Calculated properties

compound; space group; system; lab value; functional; remark; result
Ni2HfTiO6; #146; +1.6% (0001) biaxial strain; -; mBJ; -; calculated E_gap 3.45 eV
Ge3Si5; Cmm2; -0.8% uniaxial strain along [010]; -; Tersoff (force field); -; cell volume per atom 20.9 Å³/atom
SbGaB2N4; #38; -; -; LDA; -; cell volume per atom 9.7 Å³/atom
beta-Co; -; -; "C12 160 GPa (298 K), C44 92 GPa (298 K); Co (cubic close-packed (fcc), nanocrystalline, Fm-3m): ordered moment 1.8 μB (film, 21.6 nm, for Co, 300 K, SQUID magnetometry)"; GGA-PBE; -; "elastic stiffness constant C12 164.8 GPa; elastic stiffness constant C44 139.6 GPa; maximum spin magnetic moment on a single atom 1.678 μ_B"
ZnSiO3; R32; +3.6% uniaxial strain along [0001], other dimensions held; -; HSE06@PBE; -; calculated minimum direct band gap 4.919 eV
NaZnAs; #129; -; a = 4.176, c = 7.088 Å (C38); GGA-PBEsol; -; "crystal density 4.516 g/cm3; ⟨dNN⟩ 2.730 Å; lattice parameter along the a axis 4.123 Å; cell length c 7.063 Å; average distance from the Zn site to its 4 nearest neighbors 2.570 Å"
PdAu3Sn; P3m1; -1.5% biaxial strain in the (0001) plane; -; PW91; -; calculated E_gap 0.00 eV
HfTi2N3; #164; under biaxial strain of +1.6% in the (11-20) plane, other dimensions fixed; -; GGA-PBEsol; -; "near-Fermi-level density of states (DOS, window half-width ≈ 0.2 eV) 0.369 states/eV per atom; strain energy Es 10.43 meV per atom; mean in-plane stress σ∥ (positive = tensile) 10.25 GPa"
ZrSiC2; #156; -0.8% (0001) biaxial strain; -; PET-OMat-S (machine-learned potential); -; "strain energy Es 1.760 meV per atom; mean in-plane stress σ∥ (positive = tensile) -2.652 GPa"
GeSi2O6; #5; uniaxially strained by +1% along [001]; -; PET-OMAD-S (machine-learned potential); -; "strain energy Es 0.380 meV per atom; uniaxial stress (+ tensile, − compressive) 0.899 GPa"
AlCu; P4/nmm; -; AlCu (C2/m): volume 14.03 Å³/atom (diffraction); EAM (force field); doubtful: it relaxed to a cell whose proportions differ from the given one's by over 8%; cell volume per atom 14.5 Å³/atom
PtPd2; #139; -; -; EAM (force field); -; cell volume per atom 14.7 Å³/atom
BaCaPt3O8; #160; -; -; revTPSS; -; calculated E_gap 0.72 eV
cubic Laves phase ZrMo2; -; -0.8% (001) biaxial strain; -; GGA-PBEsol; -; "near-Fermi-level density of states (DOS, window half-width ≈ 0.2 eV) 0.544 states/eV per atom; strain energy Es 1.792 meV per atom; mean in-plane stress σ∥ (positive = tensile) -1.990 GPa"
CdTi4P4S; #139; -; -; r²SCAN; doubtful: it includes the strain energy of another functional's geometry; formation energy per atom -0.72 eV atom⁻¹
ordered Si2.5Sn0.5C2; #160; 4.5 GPa; -; LDA; -; near-Fermi-level density of states (DOS, window half-width ≈ 0.2 eV) 0.227 states/eV per atom
MgZnHf2O6; #146; -; -; r²SCAN+rVV10; -; "elastic stiffness constant C33 242.3 GPa; elastic stiffness constant C44 56.72 GPa; νH 0.324; longitudinal sound speed in the polycrystalline material 5.758 km/s; S-wave velocity of the polycrystalline material 2.939 km/s; elastic Debye temperature θD 435.6 K"
Ag2CeAs2; #164; -1.5% (10-10) biaxial strain; -; GGA-PBE; -; min. optical phonon freq. at Γ (imag. as negative) 69.90 cm^-1
GeSe; -; free-standing 2D crystal; -; LAK; -; electron effective mass 0.33 mₑ
In3AlP3As; P3m1; +1.5% uniaxial strain along [0001]; -; HSE06; -; calculated minimum direct band gap 1.247 eV
Te; #221; uniaxially strained by -1% along [110]; -; rSCAN; -; "near-Fermi-level density of states (DOS, window half-width ≈ 0.2 eV) 0.559 states/eV per atom; Fermi velocity averaged over the Fermi surface 15.68 10⁵ m/s; strain energy Es 0.255 meV per atom; uniaxial stress (+ tensile, − compressive) -0.199 GPa"
MoGeSi; Cmcm; -; -; WC; doubtful; near-Fermi-level density of states (DOS, window half-width ≈ 0.2 eV) 0.139 states/eV per atom
NbAl3; Cmmm; -; -; GGA-PBEsol; -; "near-Fermi-level density of states (DOS, window half-width ≈ 0.2 eV) 0.515 states/eV per atom; Fermi velocity averaged over the Fermi surface 5.220 10⁵ m/s"
TiTa7; #10; -; -; r²SCAN; -; calculated E_gap 0.00 eV